formula  symmetry  case  measured  method  result
W2Si  Fddd, orthorhombic  -  -  r2SCAN  energy of formation -0.16 eV/atom
ordered Sc0.25Ga0.75N  Cm, monoclinic  nickel in an interstitial position  -  the study of a defect (r2SCAN, against HSE06's band edges)  defect's formation energy in mid-gap, under the growth that favours it 3.49 eV; interstitial's formation energy in mid-gap, from its element 2.84 eV
TaTiC2(001) slab  P4/mmm, tetragonal  -  -  r2SCAN  surface energy 1.74 J/m2
VCu2KS4  Ama2, orthorhombic  -  -  DD-r2SCANH with spin-orbit coupling  calculated band gap 2.47 eV
VTi2O4  C2/m, monoclinic  -  -  HSE06  calculated band gap 2.09 eV
CdPd3O4  Pm-3n  -  volume 11.83 Å³/atom (diffraction)  r2SCAN  volume 11.9 Å³/atom
Zn6RhCa2  P-3m1, trigonal  -  -  r2SCAN  net moment 0.00 μB/atom
InPdSb  P42/mmc, tetragonal  -  -  r2SCAN+rVV10  shear modulus 24 GPa; Young's modulus 66 GPa
Zn3Y4Li(001) slab  I4/mmm, tetragonal  -  -  r2SCAN  surface energy 1.04 J/m2
Al4Co5Mn(11-20) slab  R-3m, rhombohedral  -  -  r2SCAN  surface energy 2.36 J/m2
AgSn8W7O32  P1  (100) surface  -  r2SCAN  surface energy 0.32 J/m2
Au2SrF8  I422, tetragonal  -  -  r2SCAN  net moment 0.00 μB/atom
SrCu6Si2  P4/mmm  -  -  r2SCAN  volume 14.7 Å³/atom
K2Ti2O5  C2/m  (110) surface  -  r2SCAN  surface energy 0.58 J/m2
Ba2P2S6  P21/c  -  -  r2SCAN+rVV10  energy of formation -1.40 eV/atom
ZrPb2S4  Pbam, orthorhombic  -  -  r2SCAN+rVV10  density 6.09 g/cm³; energy above competing phases 24 meV/atom; cohesive energy 4.64 eV/atom